First-principles data

Stillinger-Weber (force field) run on rhombohedral Zn₂SeTe (R3m) finished: mean atomic volume = 26 A^3/atom
PBE run on cubic TaPbSbO₆ (F-43m) (remark: doubtful) finished: orientationally averaged effective hole mass (harmonic average) = 1.726 m₀
PET-OMAD-S (machine-learned potential) run on tetragonal Au₂ClBr (P4/mmm) (remark: without LO-TO splitting) finished: highest optical phonon frequency at Γ = 201 1/cm
PBE run on tetragonal SrBaF₄ (P4/mmm), (100) in-plane biaxial strain of +2% (remark: without LO-TO splitting) finished: highest optical phonon frequency at Γ = 316 1/cm
PBE+D3(BJ) run on trigonal ReMo₂S₆ (P3m1) finished: mean atomic volume = 17 A^3/atom
rev-vdW-DF2 run on trigonal ZrSi₃C₂Ge₂ (P3m1) finished: lattice parameter along the a axis = 3.170 Å, lattice parameter c = 14.34 Å, density = 4.587 g/cm3, average nearest-neighbor distance ⟨d_NN⟩ = 2.087 Å
PBEsol run on rhombohedral NbCrN₂ (R-3m) finished: formation energy from the elements = -0.8 eV/atom
WC run on γ′-Ni3Al (Pm-3m) finished: net spin moment = 0.2 Bohr magnetons per atom; vs measured: saturation moment per atom = 0.0575 μB (L12)
r2SCAN run on ZrS2, sheet, +4% uniaxial strain along a shortest lattice vector, other dimensions held finished: ionization potential (IP) = 6.8 eV
PBE+U run on orthorhombic Eu₅Ge₂Bi₂ (Cmce) finished: formation energy from the elements = -0.7 eV/atom
r2SCAN run on trigonal sulphur (P3₂21) finished: mean atomic volume = 27 A^3/atom; vs measured: S (Fddd): volume = 25.76 Å³/atom (298 K, diffraction)
PBE run on monoclinic Sn₄GeSi₃ (Pm), -2% strain applied along the [010] axis finished: largest Si–ligand distance in the first coordination shell = 2.741 Å, avg. transverse strain ε_T = 0.542 %
PBEsol run on HgF2 (Fm-3m) finished: arithmetic mean of the Voigt and Reuss shear moduli = 13.84 GPa, Young's modulus (Voigt–Reuss–Hill average) = 39.72 GPa, elastic stiffness constant C11 = 151.6 GPa, elastic stiffness constant C12 = 76.59 GPa, elastic stiffness constant C44 = 6.02 GPa
LDA run on PbLa2TiO6 (R-3) (remark: doubtful) finished: conduction-band effective mass = 3.33 m₀
PW91 run on HfPd5 (F-43m) (remark: doubtful: it includes the strain energy of another functional's geometry) finished: formation energy from the elements = -0.4 eV/atom
PBE run on CrNbS2O10 (P4) (remark: doubtful: it includes the strain energy of another functional's geometry) finished: formation energy from the elements = -1.6 eV/atom